Rh3Zn2Al (space group P-3m1) / r2SCAN meta-GGA / shear modulus: 99 GPa / Young's modulus: 255 GPa
Al3CoO6 (space group R3, #146) / r2SCAN meta-GGA / shear modulus: 164 GPa / Young's modulus: 405 GPa
Nb3TiZn (space group I4mm, #107) / r2SCAN meta-GGA / shear modulus: 30 GPa / Young's modulus: 85 GPa
AlLiMg2Ni4O8 (space group I4/mmm, #139) / r²SCAN+U / shear modulus: 118 GPa / Young's modulus: 293 GPa
GeNi3 (space group Pmmn, #59) / r2SCAN meta-GGA / shear modulus: 53 GPa / Young's modulus: 148 GPa
wurtzite InP / r²SCAN+rVV10 / shear modulus: 33 GPa / Young's modulus: 86 GPa; vs measured: InP (F-43m): shear modulus 34.3 GPa (isotropic average of measured elastic constants), Young's modulus 89 GPa
RuPS (space group P21/c) / r²SCAN+rVV10 / shear modulus: 121 GPa / Young's modulus: 296 GPa
Cs2Rb2KTlCd2Ga2Se8 (space group P21) / r2SCAN meta-GGA / shear modulus: 9 GPa / Young's modulus: 23 GPa
Au3RbS2 (space group P-3m1, #164) / r2SCAN meta-GGA / shear modulus: 5 GPa / Young's modulus: 13 GPa
Fe5Mn3O12 (space group R-3, #148) / r²SCAN+U / shear modulus: 81 GPa / Young's modulus: 211 GPa
HfZrOs2 (space group P4/mmm) / r2SCAN meta-GGA / shear modulus: 120 GPa / Young's modulus: 307 GPa
O6SrW2 (space group Pbcn, #60) / r²SCAN+U / shear modulus: 59 GPa / Young's modulus: 152 GPa
F3P (space group Pnma, #62) / r²SCAN+rVV10 / shear modulus: 3 GPa / Young's modulus: 9 GPa
BeCdN4Si2 (space group Pmn2_1, #31) / r²SCAN+rVV10 / shear modulus: 113 GPa / Young's modulus: 284 GPa
Al13Mg3O2 (space group P-3m1, #164) / r2SCAN meta-GGA / shear modulus: 48 GPa / Young's modulus: 124 GPa
BiCaNaRb2Se (space group P4/nmm, #129) / r²SCAN+rVV10 / shear modulus: 10 GPa / Young's modulus: 25 GPa
CoFe2N3 (space group Imm2) / r2SCAN meta-GGA / shear modulus: 53 GPa / Young's modulus: 141 GPa
AcKTe2 (space group R-3m, #166) / r²SCAN+rVV10 / shear modulus: 16 GPa / Young's modulus: 41 GPa
Be8HfPt2 (space group R3m, #160) / GGA-PBEsol / shear modulus: 118 GPa / Young's modulus: 282 GPa
CoMgMo4O8 (space group F-43m, #216) / r²SCAN+U / shear modulus: 41 GPa / Young's modulus: 113 GPa
LuSe2V (space group R-3m, #166) / r2SCAN meta-GGA / shear modulus: 40 GPa / Young's modulus: 103 GPa
BPt (space group P6_3/mmc, #194) / r2SCAN meta-GGA / shear modulus: 50 GPa / Young's modulus: 140 GPa
AlInSb2 (space group R3m, #160) / r²SCAN+rVV10 / shear modulus: 27 GPa / Young's modulus: 68 GPa
AlInO3 (space group Pna2_1, #33) / r2SCAN meta-GGA / shear modulus: 72 GPa / Young's modulus: 187 GPa
MnRuSn (space group F-43m) / r2SCAN meta-GGA / shear modulus: 36 GPa / Young's modulus: 98 GPa
Tl4(TeO3)3 (space group P31) / r2SCAN meta-GGA / shear modulus: 10 GPa / Young's modulus: 25 GPa
Li5Zn2Ni3In5O15 (space group Imm2) / r2SCAN meta-GGA / shear modulus: 75 GPa / Young's modulus: 190 GPa
FeSSe (space group P2_1/c, #14) / r²SCAN+rVV10 / shear modulus: 119 GPa / Young's modulus: 280 GPa
C3SiTi3 (space group P6_3mc, #186) / r2SCAN meta-GGA / shear modulus: 120 GPa / Young's modulus: 304 GPa
CN3Th4 (space group Pm-3m, #221) / r2SCAN meta-GGA / shear modulus: 91 GPa / Young's modulus: 234 GPa
Be4CuO5 (space group P-4m2, #115) / r²SCAN+U / shear modulus: 83 GPa / Young's modulus: 220 GPa
KNb2O4F2 (space group P3221) / r2SCAN meta-GGA / shear modulus: 74 GPa / Young's modulus: 189 GPa